Simulation summary

1. Cs4F2ICl (space group P4/mbm): SevenNet-l3i5 (machine-learned potential) volume per atom 39 A^3/atom
2. HfSeTe, sheet, +4.8% biaxial strain in its plane: DFT-PBE strain energy E_s 31.00 meV per atom, mean normal membrane stress (tension positive) 2.486 N/m
3. Co-Ni compound Co3Ni (space group P2/m, no. 10), +1% uniaxial strain parallel to [001]: DFT-PBEsol volume per atom 10 A^3/atom
4. CsPbI2Br perovskite (space group P4/mmm, no. 123): HSE06@PBE theoretical minimum direct band gap 1.940 eV
5. Sb2GaP2As (space group P3m1, no. 156): DFT-PBEsol average DOS within approximately ±0.2 eV of the Fermi level 0.214 states/eV per atom
6. cubic ZrO2 (space group Fm-3m), at 4 GPa: DFT-HSE06 theoretical VBM–CBM gap 5.1 eV [experiment: ZrO2 (cubic fluorite, Fm-3m) at ambient pressure: band gap = 5.8 eV (indirect)]
7. thorium manganese selenide (ThMnSe3) (space group Cmcm, no. 63): DFT-PBEsol (remark: not the ground state) volume per atom 23 A^3/atom [experiment: volume = 23.95 Å³/atom (diffraction)]
8. AlBN2 (space group P3m1, no. 156), -3% biaxial strain in (0001), no Poisson relaxation: WC theoretical minimum direct band gap 4.437 eV
9. LaGa2 (space group P6/mmm): DFT-PBEsol enthalpy of formation -0.7 eV/atom [experiment: formation enthalpy = -207.6 kJ/mol (298 K, direct synthesis calorimetry)]
10. Ga4PAs3 (space group Amm2, no. 38), (001) biaxial strain, ε = -3%: r2SCAN+rVV10 theoretical VBM–CBM gap 1.2 eV [experiment: Ga4PAs3 (alloy, F-43m): band gap = 1.72 eV (film, photoluminescence)]
11. Co2Pd2SiGe (space group P3m1, no. 156), -2.25% uniaxial strain parallel to [0001]: PET-OMat-S (machine-learned potential) (remark: doubtful: it relaxed to a cell whose proportions differ from the given one's by over 8%) volume per atom 13 A^3/atom
12. magnesium cadmium zinc oxide (Mg2Cd3Zn3O8) (space group P3m1, no. 156), +2.4% uniaxial strain parallel to [0001]: MACE-MPA-0 (machine-learned potential) volume per atom 14 A^3/atom
13. hafnium tin sulfide (HfSn3S8) (space group Cmmm, no. 65), 1.5 GPa: optB88-vdW theoretical VBM–CBM gap 0.0 eV
14. Al2GaP3 (space group P3m1): DFT-PBEsol (remark: doubtful: it includes the strain energy of another functional's geometry) enthalpy of formation -0.5 eV/atom
15. barium titanium vanadium sulfide (Ba2TiVS6) (space group P-3m1, no. 164), (0001) biaxial strain, ε = +0.75%: DFT-PBEsol (0001) out-of-plane strain -0.254 %
16. BiSbSeTe2 (space group Imm2, no. 44): rev-vdW-DF2 average DOS within approximately ±0.2 eV of the Fermi level 0.630 states/eV per atom
17. Pr-Cu-Al compound PrCuAl3 (space group I4mm, no. 107), shear strain of +1.5% between the [110] and [001] directions: DFT-PBEsol total magnetic moment per atom 0.4 μB/atom
18. magnesium lanthanum titanium oxide (MgLa2TiO6) (space group R-3, no. 148): DFT-PBEsol static dielectric constant ε_0 55 [experiment: La(Mg0.5Ti0.5)O3 (alloy): static permittivity = 27.6 (ceramic, at 7.1 GHz)]
19. titanium tungsten aluminum carbide (TiW3Al2C2) (space group P-3m1, no. 164), ordered, space group P-3m1, 17% unlike pairs: DFT-PBE (remark: doubtful: it includes the strain energy of another functional's geometry) total-energy difference E − E(ordered P3m1) 0.340 meV per atom
20. cadmium mercury telluride (CdHgTe2) (space group R3m, no. 160): B3LYP theoretical VBM–CBM gap 0.7 eV
21. Ba2Hf2P3I3 (space group P-6m2): DFT-PBEsol average DOS within approximately ±0.2 eV of the Fermi level 0.238 states/eV per atom
22. Ga2NAs (space group Cm, no. 8): vdW-DF-cx average DOS within approximately ±0.4 eV of the Fermi level 0.085 states/eV per atom
23. copper selenide (Cu2Se) (space group Pn-3m, no. 224): PBE+U arithmetic mean of the Voigt and Reuss shear moduli 2.17 GPa, isotropic Young's modulus in the Voigt–Reuss–Hill (VRH) scheme 6.39 GPa, single-crystal elastic constant C11 45.24 GPa, single-crystal elastic constant C12 43.40 GPa, single-crystal elastic constant C44 3.79 GPa
24. delafossite LaCuO2: PET-OMat-S (machine-learned potential) volume per atom 18 A^3/atom [experiment: volume = 18.10 Å³/atom (diffraction)]
25. lanthanum aluminum tantalum sulfide (LaAlTa2S8) (space group C2, no. 5): DFT-PBE enthalpy of formation -1.1 eV/atom
26. NiTa2 (space group Fm-3m): DFT-PBEsol enthalpy of formation 0.3 eV/atom
27. CaSrHfZrO6 (space group F-43m, no. 216): DFT-PBE volume per atom 14 A^3/atom
28. Ge3Ga2Te6 (space group R3m, no. 160): rev-vdW-DF2 average DOS within approximately ±0.4 eV of the Fermi level 0.321 states/eV per atom
29. niobium molybdenum sulfide (Nb3MoS8) (space group P-6m2, no. 187): vdW-DF-cx maximum site-projected spin moment 0.000 μB
30. cadmium manganese telluride (CdMnTe2) (space group P-3m1, no. 164), -1% uniaxial strain parallel to [0001]: DFT (LDA) average strain perpendicular to the loading direction 0.434 %
31. monoclinic AlNbO4, +0.5% uniaxial strain parallel to [100]: PET-OMat-S+D3(BJ) (machine-learned potential) volume per atom 12 A^3/atom
32. indium gallium nitride (InGa2N3) (space group Cm, no. 8), (100) biaxial strain, ε = -2%: GFN1-xTB (tight binding) strain energy E_s 6.645 meV per atom, direction-averaged in-plane stress σ_ip (positive for tension) -3.866 GPa